{"compound": "Ba2SiS4", "space_group": "P21/m", "lab value": "Ba2SiS4 (orthorhombic, Pnma): density = 3.88 g/cm³ (direct density measurement)", "method": "r²SCAN", "D_calc [g/cm3]": 3.74, "formation energy with respect to competing phases [meV per atom]": -42, "energy of cohesion [eV per atom]": 4.83}
{"compound": "ZnHfN2", "space_group": "P3m1, no. 156", "method": "r²SCAN", "D_calc [g/cm3]": 9.37, "energy of cohesion [eV per atom]": 5.53}
{"compound": "monoclinic barium bismuthate", "space_group": "C2/m, no. 12", "method": "HSE", "formation energy per atom [eV per atom]": -1.78}
{"compound": "KOsWO6", "space_group": "Ima2, no. 46", "method": "r2SCAN+rVV10", "largest site-resolved magnetic moment [μB]": 1.17, "magnetisation μ_0M [T]": 0.00, "ferromagnetic stabilization energy relative to the lowest competing magnetic order [meV per magnetic atom]": -87}
{"compound": "V3MnOs2Be2", "space_group": "C2, no. 5", "method": "r²SCAN", "net magnetic moment μ [μB/atom]": 0.08}
{"compound": "CaMn2P2", "space_group": "P-3m1", "method": "r2SCAN+rVV10", "net magnetic moment μ [μB/atom]": 0.00}
{"compound": "LiNiFe4O8", "space_group": "C2/m, no. 12", "method": "r2SCAN+U", "net magnetic moment μ [μB/atom]": 0.07}
{"compound": "TaSb2 (tantalum diantimonide)", "space_group": "C2/m, no. 12", "lab value": "band gap = 0 eV (a metal, no gap)", "method": "GGA-PBE", "calculated VBM–CBM gap [eV]": 0.00}
{"compound": "LaMo2Al4", "space_group": "I4/mmm, no. 139", "method": "r²SCAN", "shear elastic modulus [GPa]": 75.8, "E-modulus [GPa]": 190}
{"compound": "RbBrO3 (rubidium bromate)", "space_group": "R3m, no. 160", "method": "r²SCAN", "net magnetic moment μ [μB/atom]": 0.00}
{"compound": "NaLaNiRuO6", "space_group": "C2/c, no. 15", "method": "r2SCAN+U", "remark": "the magnetic order is undecided", "largest site-resolved magnetic moment [μB]": 1.69, "magnetisation μ_0M [T]": 0.40, "absolute DOS spin polarization at E_F [%]": 100, "ferromagnetic stabilization energy relative to the lowest competing magnetic order [meV per magnetic atom]": 0.0}
{"compound": "La2MoO6", "space_group": "P-3, no. 147", "method": "r²SCAN", "formation energy per atom [eV per atom]": -3.08}
{"compound": "Li2Hg2O2BrCl", "space_group": "Pmma, no. 51", "method": "GGA-PBE", "formation energy with respect to competing phases [meV per atom]": -5}
{"compound": "Na3Co3Te2O12", "space_group": "P-1, no. 2", "method": "r2SCAN+rVV10", "calculated direct band gap [eV]": 0.25}
{"compound": "Dy2CrSbO7", "space_group": "Imma, no. 74", "method": "r2SCAN+U", "mean atomic volume [A^3/atom]": 12.0}
{"compound": "Ba2CrRuO6", "space_group": "P-3m1", "method": "r2SCAN+U", "formation energy per atom [eV per atom]": -2.40}